DFT (PBE) gives rock-salt YN in Fm-3m (+1.6% uniaxial strain along [110]) (remark: without LO-TO splitting) a highest-frequency Γ mode without LO–TO splitting of 197 cm-1. PET-OMat-S (machine-learned potential) gives ZnPbPSb in Pmm2 (remark: without LO-TO splitting) a highest-frequency Γ mode without LO–TO splitting of 275 cm-1. r2SCAN meta-GGA gives MgSiP2 in P3m1 (remark: without LO-TO splitting) a highest-frequency Γ mode without LO–TO splitting of 573 cm-1. PET-OMat-S (machine-learned potential) predicts that Cu2AgNi in P-3m1, no. 164 (remark: without LO-TO splitting) has a highest-frequency Γ mode without LO–TO splitting of 262 cm-1. SevenNet-0 (machine-learned potential) gives WRuO5 in I4mm, no. 107 (remark: without LO-TO splitting) a highest-frequency Γ mode without LO–TO splitting of 945 cm-1. r2SCAN meta-GGA predicts that wurtzite CdSe in P63mc (+1.2% biaxial strain in the (0001) plane) (remark: without LO-TO splitting) has a highest-frequency Γ mode without LO–TO splitting of 183 cm-1. revPBE gives C11b WSi2 (-1.5% equibiaxial strain in (100), other strain components zero) (remark: without LO-TO splitting) a highest-frequency Γ mode without LO–TO splitting of 465 cm-1. As measured, WSi2 (I4/mmm) has a highest zone-centre phonon of 450 cm⁻¹ (film, Raman scattering). PET-OMat-S (machine-learned potential) predicts that BiHg2 in Fd-3m, no. 227 (remark: without LO-TO splitting) has a highest-frequency Γ mode without LO–TO splitting of 129 cm-1. DFT (PBEsol) gives TaRuCoAl in P4mm (remark: without LO-TO splitting) a highest-frequency Γ mode without LO–TO splitting of 374 cm-1. SevenNet-l3i5 (machine-learned potential) predicts that CoPdBiAs in Pmm2 (remark: without LO-TO splitting) has a highest-frequency Γ mode without LO–TO splitting of 306 cm-1. DFT (PBEsol) gives MgGeN2 in R3m, no. 160 (remark: without LO-TO splitting) a highest-frequency Γ mode without LO–TO splitting of 821 cm-1. DFT (PBE) gives TaAlBa2O6 in P4/mmm, no. 123 (remark: without LO-TO splitting) a highest-frequency Γ mode without LO–TO splitting of 675 cm-1. DFT-LDA predicts that a sheet of GeBiSbTe4 (remark: without LO-TO splitting) has a highest-frequency Γ mode without LO–TO splitting of 188 cm-1. DFT (PBEsol) predicts that Rb3As5O9 in P31m (on the lattice of Cs3As5O9) (remark: without LO-TO splitting) has a highest-frequency Γ mode without LO–TO splitting of 831 cm-1. PBE+D3(BJ) predicts that ordered CdSe0.5Te0.5 in P-4m2, no. 115 (remark: without LO-TO splitting) has a highest-frequency Γ mode without LO–TO splitting of 170 cm-1. r2SCAN meta-GGA gives ordered AlAs0.5Sb0.5 in R3m, no. 160 (uniaxial strain ∥ [11-20]: +2%, transverse dimensions constant) (remark: without LO-TO splitting) a highest-frequency Γ mode without LO–TO splitting of 355 cm-1. PET-OMat-S (machine-learned potential) predicts that Pd2GeSi in Pmn21 (remark: without LO-TO splitting) has a highest-frequency Γ mode without LO–TO splitting of 348 cm-1. SevenNet-l3i5 (machine-learned potential) gives VIrO4 in P-421m, no. 113 (remark: doubtful: it relaxed to a cell whose proportions differ from the given one's by over 8%; without LO-TO splitting) a highest-frequency Γ mode without LO–TO splitting of 621 cm-1. DFT-LDA predicts that WS3 in Pm-3m, no. 221 (remark: without LO-TO splitting) has a highest-frequency Γ mode without LO–TO splitting of 389 cm-1. DFT (PBEsol) gives MgNaHCl2 in P2/m, no. 10 (remark: without LO-TO splitting) a highest-frequency Γ mode without LO–TO splitting of 1662 cm-1. r2SCAN meta-GGA predicts that rock salt SrS (remark: without LO-TO splitting) has a highest-frequency Γ mode without LO–TO splitting of 185 cm-1. In experiments on it, the zone-centre TO phonon is 194 cm⁻¹ (NaCl type). DFT (PBEsol) gives zinc-blende BeSe in F-43m (-3.6% uniaxial strain along [111]) (remark: without LO-TO splitting) a highest-frequency Γ mode without LO–TO splitting of 543 cm-1. In experiments on BeSe (F-43m), the highest zone-centre phonon is 501 cm⁻¹ (film, Raman scattering). revPBE gives cubic PbRbI3 (remark: without LO-TO splitting) a highest-frequency Γ mode without LO–TO splitting of 45 cm-1. PBE+D3 predicts that AlN (remark: without LO-TO splitting) has a highest-frequency Γ mode without LO–TO splitting of 720 cm-1. In the lab, AlN (F-43m) shows a highest zone-centre phonon of 646 cm⁻¹ (film, infrared spectroscopic ellipsometry). Tersoff (force field) predicts that SiGe in P-6m2 (+2.4% biaxial strain in the (10-10) plane, other dimensions held) (remark: without LO-TO splitting) has a highest-frequency Γ mode without LO–TO splitting of 481 cm-1. As measured, Si0.5Ge0.5 (diamond-type random alloy, Fd-3m) has a highest zone-centre phonon of 490 cm⁻¹ (film, 300 K, Raman scattering). GFN1-xTB (tight binding) gives ZrWSSe3 in P3m1, no. 156 (remark: doubtful: it relaxed to a cell whose proportions differ from the given one's by over 8%; without LO-TO splitting) a highest-frequency Γ mode without LO–TO splitting of 336 cm-1. MACE-MPA-0+D3(BJ) (machine-learned potential) predicts that CuAu-ordered Ga0.5Al0.5N in P-4m2, no. 115 (+2% equibiaxial strain in (001), other strain components zero) (remark: without LO-TO splitting) has a highest-frequency Γ mode without LO–TO splitting of 671 cm-1. DFT (PBEsol) gives CaZnO2 in R3m (remark: without LO-TO splitting) a highest-frequency Γ mode without LO–TO splitting of 535 cm-1. PET-OMat-S (machine-learned potential) predicts that Ba2FeSnO6 in Fm-3m (remark: without LO-TO splitting) has a highest-frequency Γ mode without LO–TO splitting of 606 cm-1. r2SCAN meta-GGA gives InGaAs2 in P3m1 (+1.5% biaxial strain in the (11-20) plane) (remark: without LO-TO splitting) a highest-frequency Γ mode without LO–TO splitting of 238 cm-1. DFT (PBEsol) gives a sheet of GaSe (remark: without LO-TO splitting) a highest-frequency Γ mode without LO–TO splitting of 305 cm-1. PET-OMat-S (machine-learned potential) gives HfTi2Ni2Si3 in Pm (remark: without LO-TO splitting) a highest-frequency Γ mode without LO–TO splitting of 469 cm-1.